Formula & Symmetry & Case & Theory & Remark & Result & lab value \\
\hline
a-SiO$_{2}$ (4.1 OH/nm²) & - & C atom (in a molecule with no bond to the surface; bonded to 2 H, C and Si) of intact adsorbed Si(nPr)Cl3, coverage = 0.69/nm2 & r2SCAN ΔSCF on r2SCAN+rVV10 geometries & not checked against measurements; one small patch, and a learned potential made the glass; the surface is metastable, as it has a lower form & core-level C 1s binding-energy shift (relative to C bonded to 2 H, C and Si in gaseous Si(nPr)Cl3) -0.78 eV; initial-state part of the C 1s shift (relative to C bonded to 2 H, C and Si in gaseous Si(nPr)Cl3) 0.01 eV; final-state (screening) part of the C 1s shift (relative to C bonded to 2 H, C and Si in gaseous Si(nPr)Cl3) -0.79 eV & - \\
oxygen vacancy (V_O) in amorphous indium gallium zinc oxide with In:Ga:Zn = 2:1:2 & - & model 2 (161 atoms/cell), Fermi level at E$_{C}$, reservoir ½O$_{2}$ & HISS & a learned potential made the glass; not checked against measurements & formation energy at the most stable site in charge state +2 2.68 eV; formation energy at the most stable site in charge state 0 2.34 eV & - \\
diamond cubic Si & Fd-3m & As on Si's site next to a vacancy of Si, charge 0, spin 1/2, about Cs symmetry, nucleus: Si with 3 Si at 2.36 to 2.49 Å, 3.66 Å from the atom with the most spin, mean of 2 alike & DD-PBE0 on HSE06 geometries & the isotropic part lacks core polarization & A$_{iso}$(²⁹Si) -29.0 MHz; ²⁹Si anisotropic hyperfine parameter b (with A∥ = a + 2b) -1.92 MHz & - \\
solid Al2(C8H15N2)2(Et)4 (C8H15N2 has SMILES CCC(C)N=C1CCC[N-]1) & - & molecular crystal, space group P21/c, Z = 2 in the primitive cell & rev-vdW-DF2 & - & density ρ 1.136 g cm⁻³; lattice parameter along the unique axis 19.321 Å & - \\
NH$_{3}$(ads) on Si$_{0.5}$Ge$_{0.5}$(100)-(2×1)-Cl, with two Cl per dimer, one on each atom & - & non-dissociative adsorption, θ = 0.82 nm⁻² & RPA+rSE@PBEsol//r2SCAN+rVV10 & not checked against measurements; one random arrangement of the alloy & adsorption energy (negative if bound) -0.50 eV & - \\
copper interstitial in hydrogenated silicon nitride glass (SiN:H), 20 at.% hydrogen & - & charge state q = +1, lowest-energy site per supercell, averaged over supercells & r2SCAN meta-GGA & this method missed its lab check; the glass is a bond-switching model; the guest binds to a flaw of the glass in some cells & nearest-neighbour distance from Cu 1.88 Å & - \\
Lu$_{6}$Ni$_{2}$Sn & Immm & cell setting with a < b < c & r2SCAN meta-GGA & - & a-axis lattice constant 9.125 Å; unit cell dimension b 9.364 Å; cell length c 9.830 Å & a = 9.141, b = 9.279, c = 9.71 Å (diffraction, on the paper's own axes) \\
W in place of one Ti atom 2.2 Å below the Ti(0001) surface & - & - & RPBE on rescaled rev-vdW-DF2 geometries & the same calculation in rev-vdW-DF2 missed its lab check on pure metals; magnetic, but relaxed without spin; reference state: magnetic, but relaxed without spin & energy of the impurity at this site relative to the same kind of site 4.5 Å deep (negative means more stable here) -0.06 eV & - \\
B3 aluminum phosphide & - & substitutional Ta impurity at the Al site, charge q = 0, 2S = 2 & HSE06 hybrid DFT & - & Ta self-force constant (same in all directions) 16.2 eV/Å² & - \\
SrNi$_{3}$Ge$_{2}$ & P6$_{3}$/mmc & - & RPBE & - & a-axis lattice constant 4.1052 Å; cell length c 14.431 Å & - \\
wurtzite Al$_{0.75}$Sc$_{0.25}$N with 12.5% B on the cation sublattice & - & zero stress, single Al$_{30}$Sc$_{12}$B$_{6}$N$_{48}$ SQS, lowest-energy unconstrained switching path found, 48 f.u. reversed & DFT (PBEsol) & not checked against measurements & polarization reversal barrier 38.4 meV per formula unit & - \\
O_i near the a-HfO$_{2}$/a-InGaZn$_{4}$O$_{7}$ interface & - & in amorphous HfO$_{2}$, 1.9 Å away from interface 1, relaxed coordination 2 × Hf + 1 × O in charge state +2 and 4 × Hf in charge state -2 & HSE06 hybrid DFT & one site in one model & total spin magnetisation in charge state +1 1 μB; d$_{min}$ of the O atom (bond to O, q = +1) 1.31 Å; IAO charge of the O atom, charge state +1 -0.22 e; largest Hirshfeld atomic magnetic moment, on O, in charge state +1 0.49 μB & - \\
Ru(0001) slab with an ordered (2×2) overlayer of O adatoms in threefold hcp positions (¼ monolayer) & - & surface O atom (bonded to 3 Ru, and to Mo of the adsorbate; 0.1 Å above the adsorbate-free surface's top heavy atom) beside intact adsorbed Mo(NMe2)4, coverage = 0.99/nm2 & r2SCAN+rVV10 & partly dissociated, with a bond stretched by over 18% & minimum O–Ru bond length 2.04 Å; distance from O to its farthest bonded Ru neighbor 2.09 Å; length of the O-Mo bond to the adsorbed species 2.15 Å & - \\
cyclo-C(CH$_{2}$CH$_{3}$)CH$_{2}$CH$_{2}$CH$_{2}$CH adsorbed on Ni(111) & - & - & detailed balance with unit sticking on rev-vdW-DF2 & this method missed its lab check on binding energies & log10 of the rate constant for desorption in s⁻¹ at 200 °C 6.4; log10 of the rate constant for desorption in s⁻¹ at 300 °C 8.4; log10 of the rate constant for desorption in s⁻¹ at 400 °C 9.8 & - \\
wurtzite ZnO & P63mc & C on O's site, neutral, 2 unpaired electrons, 1e20 defects/cm³, averaged over directions & r2SCAN + T-matrix and Boltzmann transport & this method missed its lab check; leaves out scattering by the defect's spin or reorientation; the change in the bonds probably reaches beyond the atoms calculated & relative decrease in lattice thermal conductivity κ$_{L}$ at 300 K 25 %; thermal resistivity increment ΔW (300 K) 7.0 m K/kW & - \\
adsorbed cyclo[CH(SiCl$_{2}$)CHCHCHCH] on the Ru/Si-terminated CsCl-type RuSi(110) surface & - & - & optB88-vdW//rev-vdW-DF2 & the same calculation in rev-vdW-DF2 missed its lab check & ΔE$_{form}$ (ref. HCl(g), SiH$_{4}$(g), CH$_{4}$(g), H$_{2}$(g)) 2.09 eV & - \\